Computed values

free-standing (110) slab of tetragonal (P42/nmc) Hf0.5Zr0.5O2 with 6 cation layers, indexed on a 3.6 × 3.6 × 5.2 Å cell, Hf and Zr in alternate planes, with 1 HCl taken up on each face per 26 Å² cell; HSE06 on r2SCAN+rVV10 geometries (remark: not checked against measurements; it may have no barrier to the lower form; sensitive to the arrangement of H; only metastable; the k-mesh can miss a band edge); bulk-referenced electron affinity (average of the two surfaces): 2.54 eV
Si-I, interstitial Fe (Fe_i), neutral, 2 unpaired electrons, 1e20 defects/cm³; r2SCAN + T-matrix and Boltzmann transport (remark: this method missed its lab check; leaves out scattering by the defect's spin or reorientation); κL at 200 K: 138 W m⁻¹ K⁻¹; κL at 400 K: 70.3 W m⁻¹ K⁻¹; κL at 600 K: 48.3 W m⁻¹ K⁻¹
rearranged form of hydroxylated hexagonal La2O3(0001), with OH, after adsorbing 1.7 HF per nm², reaction HF(g) → HF(surface, split or whole), 1.20 nm² cell; RPBE//r2SCAN+rVV10 (remark: not checked against measurements; a rebuilt layer, which a real surface needn't reach); average reaction energy from zero to this coverage: -1.36 eV; average reaction energy from 0.8 per nm² to this coverage: -1.32 eV
Al-terminated θ-CuAl2(110)/Al2-terminated θ-CuAl2(110) interface with 8.2 × 10¹⁴ B atoms/cm², listed from the bottom up, close-packed rows parallel; RPBE (remark: the same calculation in r2SCAN missed its lab check; an idealized interface; the parted faces rebuild; a lower structure may exist); work of separation along the weakest cleavage plane: 1.78 J m-2
[Ru(C5H10NO2S)(H2O)3]2+ in water, octahedral, doublet, ligand bound by 1 amine N, 1 carboxyl O and 1 thioether S; ligand, in any protonation state: L-methioninate; ωB97M-V/SMD//B3LYP-D4 with no outer waters; Wiberg bond order between ruthenium and the coordinated carboxyl oxygen: 0.56; Ru–N(amine) Wiberg bond index: 0.48; Wiberg bond order from Ru to the ligand's thioether S: 0.63; WBI_min(Ru–OH2): 0.27; largest Ru–O(water) Wiberg bond index: 0.33
PtScSi (Pnma), r2SCAN structure, axes b < a < c; PBEsol; ⟨vF⟩: 4.99 ×10⁵ m/s
Al(111) with 0.9 Br per nm² on its terrace, etch step *AlBr2 + *Br → AlBr3(g) (the Al is an adatom, and takes Br from the terrace), 1.10 nm² cell; transition-state theory on r2SCAN+rVV10 (remark: not checked against measurements; the products lie above the transition state); log10 of the rate constant of crossing the barrier in s⁻¹ from the start of the path, 25 °C: 11.4; log10 of the rate constant of crossing the barrier in s⁻¹ from the start of the path, 250 °C: 11.9; log10 of the rate constant of crossing the barrier in s⁻¹ from the start of the path, 600 °C: 12.2
t-Hf0.5Zr0.5O2:Y (P42/nmc) with 6.25% Y on the cation sublattice and 1.56% charge-compensating V_O on the O sublattice, clamped to the polar phase's (001) plane at +2% biaxial strain, in its own lowest orientation, one quasi-random Hf15Zr15Y2O63 cell; r²SCAN (remark: the same calculation in r2SCAN+rVV10 missed its lab check; the tetragonal cell is distorted, and is tetragonal only on average); energy difference from the polar Pca2_1 film, E − E_film(Pca2_1): -31.3 meV per formula unit
amorphous SiO2 with 4.1 OH per nm², reaction O-[C4H12NSi]* + HfCp(NMe2)3 → O-Hf(C5H5)(NMe2)2* + [C4H12NSi]NMe2 (HfCp(NMe2)3 = (cyclopentadienyl)tris(dimethylamido)hafnium) at a full inhibitor layer of bis(dimethylamino)dimethylsilane (bound by SiMe2(NMe2)2 + H* → SiC4H12N* + C2H7N; 2.1 per nm²), 1.45 nm² cell; r2SCAN+rVV10 (remark: an unconfirmed saddle; one patch of a glass that a learned potential made; the slab has a lower form); dTS(Si–N), reacting atoms: 2.38 Å; dTS(Hf–O), reacting atoms: 4.08 Å; dTS(Si–O), reacting atoms: 1.79 Å; dTS(Hf–N), reacting atoms: 2.22 Å
the aqueous cleavage of the Si-N bond of Si(NH2)F2-NHSiH3 (a cluster model of silicon nitride) by H3PO4, 3 further explicit waters, etchant at 1 mol/L, associative path; ωB97M-V/C-PCM//B3LYP-D4 (remark: this method missed its lab check); ΔG of TS5 (Si–N cleavage) vs. separated reactants at 25 °C: -20.3 kJ/mol; Gibbs free energy of the product complex relative to the separated reactants at 25 °C: -55.5 kJ/mol
reaction CH2CH* + O* → CH2C* + OH* on the Ni(111) surface; harmonic transition-state theory on rev-vdW-DF2 (remark: this method missed its lab check on barriers); lg(kf/s⁻¹) at 200 °C, site-normalised, unit coverages: 2.9; lg(kf/s⁻¹) at 300 °C, site-normalised, unit coverages: 4.7; lg(kf/s⁻¹) at 400 °C, site-normalised, unit coverages: 6.0; log₁₀(k_−1/s⁻¹), reverse step, per site with θ = 1 for each reacting adsorbate, T = 300 °C: 3.5
zinc-blende GaP, Ga vacancy (VGa), charge 0, spin 3/2, about Td symmetry, nucleus: Ga with 4 P at 2.36 Å, 7.16 Å from the atom with the most spin, mean of 4 alike; PBEsol on HSE06 geometries; atomic spin population (Voronoi partitioning): 0.000 electrons
isolated neutral H–Ne atom pair, lowest electronic state found, relative to the separate atoms; scalar-relativistic Hartree-Fock (remark: not checked against measurements); energy relative to the separated atoms at R = 1.2 Å: 2.310 eV; energy relative to the separated atoms at R = 1.3 Å: 1.745 eV; energy relative to the separated atoms at R = 1.4 Å: 1.307 eV; energy relative to the separated atoms at R = 1.5 Å: 0.972 eV; energy relative to the separated atoms at R = 1.6 Å: 0.719 eV; energy relative to the separated atoms at R = 1.8 Å: 0.388 eV
GaF3⁻ + CO⁺ ion-pair channel of gas-phase GaF3(CO) under electron impact; B2GP-PLYP-D3(BJ)//ωB97X-D3(BJ) (remark: not checked against measurements); reaction threshold energy from thermochemistry at 0 K: 12.75 eV
HfO2:(Al,Nb) in the polar Pca2₁ phase, on 3.12% and 3.12% of cation sites respectively, stress-free, one quasi-random Hf30AlNbO64 cell; r2SCAN+rVV10; cell volume divided by the number of cation sites: 32.90 Å^3; ⟨δ_polar⟩ of the anions from fluorite sites: 0.274 Å
wurtzite-phase AlN(0001) layer between two platinum (111) contacts held at the same potential, 6 cation planes thick, fcc Pt strained to fit the film, abrupt single-domain model; PBEsol with a finer k-mesh on r2SCAN+rVV10 geometries (remark: the same calculation in r2SCAN+rVV10 missed its lab check; the film is so thin that its interfaces distort its middle; an electrode reconstructed; includes any change in the interface's bonding); ΔΦB for electrons (P away from electrode − P toward electrode): -0.04 eV
H-transfer step from adsorbed CH3C(CH2)CC(CH2)CH3 to the Ru(10-11) surface, CH3C(CH2)CC(CH2)CH3* → CH3C(CH)CC(CH2)CH3* + H*; harmonic transition-state theory on RPBE//rev-vdW-DF2; log₁₀ of the forward rate constant kf (s⁻¹) at 200 °C: 11.3; log₁₀ of the forward rate constant kf (s⁻¹) at 300 °C: 11.7; log₁₀ of the forward rate constant kf (s⁻¹) at 400 °C: 11.9; log₁₀(k_−1/s⁻¹), reverse step, per site with θ = 1 for each reacting adsorbate, T = 300 °C: 7.2
Ru2SrAs2 (I4/mmm); r²SCAN; lattice parameter along the a axis: 4.167 Å; lattice constant c: 11.436 Å; vs measured: a = 4.171, c = 11.184 Å (ThCr2Si2-type tetragonal, powder XRD)
Al-doped, O-deficient anatase TiO2 (2 Al_Ti + 1 V_O in 8 f.u.), one quasi-random cell, stress-free, space group P-1, the ideal anatase cell's axes a ≤ b, single domain at 0 K and fixed strain; LDA (remark: the same calculation in r2SCAN+rVV10 missed its lab check; the anatase cell is partly reconstructed; its symmetry isn't settled); minimum eigenvalue of the total (electronic + ionic) dielectric tensor: 14.6; middle eigenvalue of ε_static: 18.9; static dielectric constant κ along the highest-permittivity principal axis: 21.7
Al,F-codoped polar orthorhombic ZrO2 (Pca2₁) with Al on 12.5% of cation sites and F on 6.25% of anion sites, stress-free, one quasi-random Zr28Al4O60F4 cell, single domain, axis 1 the long one and 3 along the polarization as counted from fluorite; r²SCAN (remark: not checked against measurements; the polar phase is strongly distorted; a more distorted form of the stress-free polar phase is lower; uncertain, as one strain is very soft); d33: -5.0 pm/V; d31: -8.8 pm/V; d32: 1.1 pm/V; d15: -32.1 pm/V; d24: 12.2 pm/V
amorphous InGaZnO4, O atom (bonded to 1 In, 1 Ga and 2 Zn; 3.16 Å from the defect) at an O vacancy holding one H (charge -1; as H on metal; the missing O was bonded to 1 In and 2 Zn; nearest metals Zn at 1.9 Å, In at 2.2 Å, Zn at 2.4 Å, Ga at 3.0 Å and Zn at 3.5 Å); r²SCAN (remark: such values missed their lab check; a learned potential made the glass; metals trap two of the electrons, and in HSE06 such forms are almost never as stable as charge +1); ¹⁷O quadrupolar coupling constant C_Q: -2.66 MHz; EFG asymmetry parameter η: 0.57
cyclic SiSiSi adsorbed on the Ir(111) surface; optB88-vdW//rev-vdW-DF2 (remark: the same calculation in rev-vdW-DF2 missed its lab check; an adsorbate's atoms are at most weakly bonded to each other); energy of formation from SiH4(g) and H2(g): -4.02 eV
PdMg3 (P6_3/mmc), r2SCAN structure; r2SCAN+SOC; ⟨vF⟩: 9.08 ×10⁵ m/s
free-standing brookite TiO2(111) slab with 4 cation layers, indexed on a 9.2 × 5.4 × 5.1 Å cell, bare; r2SCAN on r2SCAN+rVV10 geometries (remark: not checked against measurements); surface energy (mean of both faces): 1.00 J m-2; abs. face-to-face vacuum-level offset: 0.00 eV